Simulation summary

rutile HfO2 in P42/mnm, at 3 GPa by PBE => volume 12.5 Å³ per atom [lab value: HfO2 (P21/c) at ambient pressure: volume = 11.53 Å³/atom (diffraction)]
Cd4 Se1 Te3 in Pmm2, -4.5% biaxial strain in the (100) plane by PET-OMat-S+D3(BJ) (machine-learned potential) => volume 31.7 Å³ per atom
MnP-type nickel monosilicide in Pnma, at 6 GPa by PBE => average DOS within approximately ±0.2 eV of the Fermi level 0.258 states/eV per atom
Bi2 Sb2 Se1 Te5, 2D sheet by HSE06 => calculated band gap Eg 1.18 eV
Si3Ge5 in Pm by PBEsol => calculated band gap Eg 0.27 eV
Mo3 N4 Zr1 in P-3m1, at 3 GPa by r²SCAN => relative change in volume ΔV/V0 -0.914 %
Al1 Ba1 Sn1 in P-6m2 by PET-MAD-S 1.6 (machine-learned potential) => bulk elastic modulus 41 GPa
In5Al3N8 in P3m1, -0.8% biaxial strain in the (0001) plane by PBE => lattice parameter a 3.368 Å, lattice constant c 22.41 Å, theoretical density 5.786 g cm⁻³, average nearest-neighbor distance ⟨dNN⟩ 2.010 Å, shortest N nearest-neighbour distance 1.877 Å, first-shell N bond distance (max.) 2.202 Å
Bi1 In1 O2 in P6_3/mmc by HSEsol => calculated band gap Eg 0.00 eV
HCoSe2 in Cmcm, at 10 GPa by PBEsol => volume 14.6 Å³ per atom
Co3 Ni1 Si8 in Pm-3m, -1.5% biaxial strain in the (110) plane by PW91 (remark: doubtful) => average DOS within approximately ±0.4 eV of the Fermi level 0.291 states/eV per atom
Al3 As1 Sb2 in P3m1 by PBE => theoretical density 3.952 g cm⁻³, average nearest-neighbor distance ⟨dNN⟩ 2.589 Å, lattice parameter a 4.292 Å, lattice constant c 10.52 Å, average distance from the Sb site to its 4 nearest neighbors 2.665 Å